Calculations on InGa2P2As (space group Cm) with GGA-PBEsol yield an average electron effective mass of 0.06 m_0.

Calculations on Ti2MoAu (space group Fm-3m, cubic) with sX-LDA yield a volume of 16 Å³/atom.

Calculations on Ba2Au (space group C2/m) with GGA-PBEsol yield a density of electronic states g(E) within roughly 0.4 eV on either side of the Fermi level of 0.891 states/eV per atom and a frequency of the highest optical mode at Γ in the computed cell of 103.3 cm⁻¹.

Calculations on CaAgSiGe2 (space group I4mm, tetragonal) with PET-OMat-S (machine-learned potential) yield an E_f of -0.2 eV atom⁻¹.

With r²SCAN, we obtain for Pb4CdS4Se (space group R3m, rhombohedral) a volume of 26 Å³/atom.

Calculations on hexagonal boron nitride (+2.4% biaxial strain in the (0001) plane) with rev-vdW-DF2 yield a frequency of the lowest Γ-point optical mode (negative values denote imaginary frequencies) of 54.81 cm⁻¹, an average κ_L at 300 K of 523.9 W/m·K, a 300 K lattice thermal conductivity (LTC) transverse to the c axis of 780.5 W/m·K and an average κ_L at 300 K (isotopically pure) of 612.2 W/m·K. Measurements on unstrained BN (hexagonal, P63/mmc) find a thermal conductivity of 60 W/(m K) (ceramic) and a thermal conductivity of 390 W/(m K) (in the basal plane, 298 K, bulk).

With r2SCAN+SOC, we obtain for In3Ga2N4As (space group R3m, rhombohedral) (+2.25% uniaxial strain along [0001], other dimensions held) a density of electronic states g(E) within roughly 0.2 eV on either side of the Fermi level of 0.052 states/eV per atom, a strain energy E_s of 5.713 meV/atom and a uniaxial stress σ (positive in tension) of 5.113 GPa.

With MACE-MPA-0 (machine-learned potential), we obtain for V2TaSn (space group Cmcm) a volume of 17 Å³/atom.

With GGA-PBEsol, we obtain for Rb3K3TeS2Se3 (space group R3) a computed min. direct gap of 1.003 eV.

With MS1, we obtain for A15 Mo3Ge (space group Pm-3n) a computed energy band gap of 0.0 eV. Experiment gives it a band gap of 0 eV (a metal, no gap).

With HSE, we obtain for AuBi (space group Cmcm) a computed energy band gap of 0.0 eV.

With r2SCAN+rVV10, we obtain for NaGaO2 (sodium gallate) (space group R-3m, rhombohedral) (+3% biaxial strain in the (0001) plane) a computed energy band gap of 3.6 eV.